Within revPBE+D3(BJ), InGaSeTe in R3m is found to have a m_e* of 0.10 mₑ.

ordered Mg₀.₅Hg₀.₅I₂ in #11 was studied in MS2, where its m_e* equals 0.36 mₑ.

Within LDA, GeO₈SiSn₂ in #71 is found to have a m_e* of 0.25 mₑ.

Ba₂CaF₆ in #164 was studied in PBEsol, where its m_e* equals 0.50 mₑ.

Al₂GaIn₅Te₈ in #5 was studied in PBEsol (remark: doubtful: the gap is so narrow that the bands may be inverted), where its m_e* equals 0.16 mₑ.

Within PBE+D3, ordered AlP₀.₂As₀.₈ in #160 is found to have a m_e* of 0.39 mₑ.

Al₂As₆Ga₃In in #6 was studied in r²SCAN, where its m_e* equals 0.08 mₑ.

GeSb2SeTe3 in R3m was studied in LDA (remark: doubtful: the gap is so narrow that the bands may be inverted), where its m_e* equals 0.12 mₑ.

GaIn₃Se₈Tl₄ in #111 was studied in r²SCAN, where its m_e* equals 0.41 mₑ.

Within PBE, GaO₃Sc in #12 is found to have a m_e* of 0.45 mₑ.

Ba₂O₆SnZr in #123 was studied in r²SCAN, where its m_e* equals 0.40 mₑ.

Within PBE+D3(BJ), bismuthinite (Bi₂S₃) in #62 is found to have a m_e* of 0.43 mₑ. In experiments on it, the electron mass is 0.76 m_e (polycrystal, 3.4e+19 carriers per cm³, 295 K).

Within r²SCAN, Cl₆Cu₃LiNa₂ in #157 is found to have a m_e* of 0.36 mₑ.

Within PBE, B4P3N in P-43m is found to have a m_e* of 0.46 mₑ.

Within PBE, Mg₈S₆SeTe in #6 is found to have a m_e* of 0.24 mₑ.

A free-standing 2D crystal of SSeSi in #156 (1 ML) was studied in PBE+D3(BJ), where its m_e* equals 0.25 mₑ.

Within PBEsol, GaInO₆Sc₂ in #8 is found to have a m_e* of 0.38 mₑ.

GeHfN₈Si₄ in #6 was studied in PBEsol, where its m_e* equals 0.57 mₑ.

Ge₂HfO₈Sn in #3 was studied in r²SCAN, where its m_e* equals 0.31 mₑ.

Within PBE, In5GaP6 in P31m is found to have a m_e* of 0.05 mₑ.

A free-standing 2D crystal of CdI2-type Se₂Sn (layer count 4) was studied in rev-vdW-DF2, where its m_e* equals 0.32 mₑ.

Within LDA+U, AlGaIn₂O₈Zn₂ in #160 is found to have a m_e* of 0.25 mₑ.

A free-standing 2D crystal of SSb₄Se₃Te₂ in #8 (layer count 2) was studied in LDA (remark: doubtful: the gap is so narrow that the bands may be inverted), where its m_e* equals 0.11 mₑ.

r-BN was studied in LDA (VWN), where its m_e* equals 0.50 mₑ.

HfO₈SiTiZr in #119 was studied in PBE, where its m_e* equals 1.62 mₑ.

Within PBEsol, In2GaAl2As5 in Cm is found to have a m_e* of 0.04 mₑ.

BiSSbSeTe in #8 was studied in mBJ, where its m_e* equals 0.19 mₑ.

Within PBE+D3(BJ), Br₆Cl₂HfTi in #3 (remark: doubtful) is found to have a m_e* of 3.60 mₑ.

A free-standing 2D crystal of SbScTe₃ in #10 (1 ML) was studied in PBE+D3(BJ), where its m_e* equals 0.28 mₑ.

HfS₄Sn in #74 was studied in PBEsol (remark: doubtful), where its m_e* equals 0.26 mₑ.

Within PBE+D3(BJ), a free-standing 2D crystal of PtS₂Se₂Sn in #6 (layer count 3) is found to have a m_e* of 0.91 mₑ.

Within PBE, MoSeTe in P63mc is found to have a m_e* of 0.49 mₑ.